Task: estimate the r2SCAN result for Pt2AgCu3 in Pm.
Answer: density of electronic states g(E) within roughly 0.2 eV on either side of the Fermi level 0.339 states/eV per atom

Q: What does EAM (force field) give for Fe7Pt8Ni in Cmmm (at 8 GPa)?
A: The atomic volume is 12 Å3/atom.

Q: What does LDA give for Ag6Cr2O8BrCl in P4mm (-2% uniaxial strain along [100])?
A: The atomic volume is 15 Å3/atom.

Q: What does PBEsol give for Fe2Co4InAl in R-3m (+1.2% biaxial strain in the (0001) plane)?
A: The a is 4.108 Å, the c is 19.91 Å, the density ρ is 8.375 g/cm3, the mean nearest-neighbor separation is 2.401 Å, the shortest Co–neighbor distance in the first coordination shell is 2.373 Å and the longest Co bond length in the first coordination shell is 3.013 Å.

Task: estimate the r2SCAN result for NbWGe2Si2 in Amm2.
Answer: ΔE_f -0.2 eV atom⁻¹

Q: What does rVV10 give for TiPBr in P-6m2 (remark: doubtful: the gap is so narrow that the bands may be crossed or inverted)?
A: The theoretical electronic band gap is 0.0 eV.

Q: What does r2SCAN+rVV10 give for gold monoselenide in P6_3/mmc?
A: The density of electronic states g(E) within roughly 0.2 eV on either side of the Fermi level is 0.626 states/eV per atom.

Q: What does rVV10 give for demicheleite-(Br) (bismuth sulfobromide)?
A: The electron band mass is 0.37 m_0.

Q: What does LDA give for Mg3Al4 in C2/m (-1% biaxial strain in the (001) plane)?
A: The atomic volume is 18 Å3/atom.

Task: estimate the PET-MAD-S 1.6 (machine-learned potential) result for SbVC2 in P6_3mc.
Answer: Voigt–Reuss–Hill shear modulus 57.09 GPa, Hill Young's modulus E_H 152.2 GPa, elastic tensor component C11 254.4 GPa, elastic tensor component C12 105.1 GPa, elastic tensor component C13 99.07 GPa and elastic tensor component C33 252.1 GPa

Q: What does PBE give for a two-dimensional (2D) nanosheet of Ga2SeS (+1% biaxial strain in its plane)?
A: The min. optical phonon freq. at Γ (imag. as negative) is 60.78 cm^-1.

Task: estimate the HSE06@PBE result for orthorhombic tridymite (SiO2) in C2221 (-2% biaxial strain in the (001) plane).
Answer: theoretical minimum direct band gap 7.378 eV
As measured, unstrained SiO2 (P42/mnm) has an optical gap of 8.75 eV (single crystal, 290 K, optical absorption threshold).